Calculated properties

formula & space group & system & experiment & theory & remark & formation enthalpy [eV atom⁻¹] \\
\hline
cubic Sn2LaNaO6 & No. 225 & - & - & PBEsol+D3(BJ) & doubtful: it includes the strain energy of another functional's geometry & -2.2 \\
tetragonal HfCeN2 & No. 123 & - & - & DFT-PBEsol & - & -1.6 \\
spinel Rh2MgO4 & No. 227 & - & - & DFT-PBEsol & - & -1.4 \\
hexagonal AgNiLa & No. 189 & - & - & DFT-PBE & - & -0.3 \\
cubic ZrBaO3 & - & initially P4mm & formation enthalpy = -1780 kJ/mol (298 K, Barin's thermochemical tables) & DFT (LDA) & - & -3.7 \\
monoclinic Zn2Pb3SeTe4 & No. 12 & - & - & PET-MAD-S 1.6 (machine-learned potential) & - & -0.5 \\
hexagonal ordered Ta0.5Nb0.5N & No. 187 & - & - & PET-OMat-S (machine-learned potential) & - & -1.1 \\
tetragonal Ga2S2Te & No. 109 & - & - & DFT (LDA) & doubtful: it includes the strain energy of another functional's geometry & -0.6 \\
cubic ordered In0.5Al0.5P & No. 216 & - & - & SevenNet-l3i5 (machine-learned potential) & - & -0.4 \\
Co6ZnGeC2 & P4/mmm & - & - & LAK & doubtful: it includes the strain energy of another functional's geometry & 0.4 \\
hexagonal In3Co4Au & No. 187 & - & - & PET-OMat-S (machine-learned potential) & - & 0.4 \\
V2CrFe & P4/mmm & - & - & DFT-PBEsol & - & -0.2 \\
tetragonal Ta2AgSb3 & No. 115 & - & - & PET-OMat-S (machine-learned potential) & - & 0.1 \\
monoclinic Ni5Fe3Mn2 & No. 10 & - & - & MACE-MPA-0 (machine-learned potential) & - & 0.0 \\
trigonal AlGaNAs & No. 156 & - & - & DFT (LDA) & - & -0.5 \\
trigonal TiMoC2 & No. 156 & - & - & DFT-PBE & doubtful: it includes the strain energy of another functional's geometry & -0.1 \\
orthorhombic Au3InO2 & No. 51 & - & - & optB88-vdW & doubtful: it relaxed to a cell whose proportions differ from the given one's by over 8% & -0.2 \\
orthorhombic Co2MoTa & No. 65 & - & - & AM05 & - & -0.1 \\
monoclinic GeSi5 & No. 12 & - & - & PET-OMat-S (machine-learned potential) & - & 0.0 \\
cubic Co2Nb & No. 227 & - & formation enthalpy = -13.7 kcal/mol (298 K) & RPBE & doubtful: it includes the strain energy of another functional's geometry & -0.1 \\
trigonal Ga3PAsSb & No. 156 & - & - & DFT (LDA) & - & -0.2 \\
alpha-Ga2O3 & R-3c & - & Ga2O3 (monoclinic, C2/m): formation enthalpy = -1089.1 kJ/mol, or -2.2576 eV/atom (298 K) & r2SCAN+D4 & - & -2.1 \\
trigonal GeSi3C3Sn & No. 156 & - & - & DFT-PBE & doubtful: it includes the strain energy of another functional's geometry & 0.4 \\
trigonal VCrP2 & No. 164 & - & - & PET-OMat-S (machine-learned potential) & - & -0.7 \\
rhombohedral SnPbAs2 & No. 160 & - & - & PBE+D3(BJ) & - & 0.1 \\
Ge5Si6C5 & Cm & - & - & DFT-PBE & doubtful: it includes the strain energy of another functional's geometry & 0.5 \\
trigonal ordered Cd0.875Zn0.125S & No. 156 & - & - & DFT-PBEsol & - & -0.6 \\
tetragonal ordered SrHf0.5Zr0.5O3 & No. 123 & - & - & DFT-PBEsol & - & -3.4 \\
hexagonal Sn6Mn6Mg & No. 191 & - & - & RPBE & doubtful: it includes the strain energy of another functional's geometry & 0.0 \\
orthorhombic HgSrAsBr & No. 25 & - & - & DFT (LDA) & doubtful: it relaxed to a cell whose proportions differ from the given one's by over 8% & -1.0 \\
Nb3MoSe8 & Pmm2 & - & - & PET-OMat-S (machine-learned potential) & doubtful: it includes the strain energy of another functional's geometry & -0.8 \\
monoclinic ordered CoGe0.5Si0.5 & No. 4 & - & - & vdW-DF-cx & doubtful: it includes the strain energy of another functional's geometry & -0.4 \\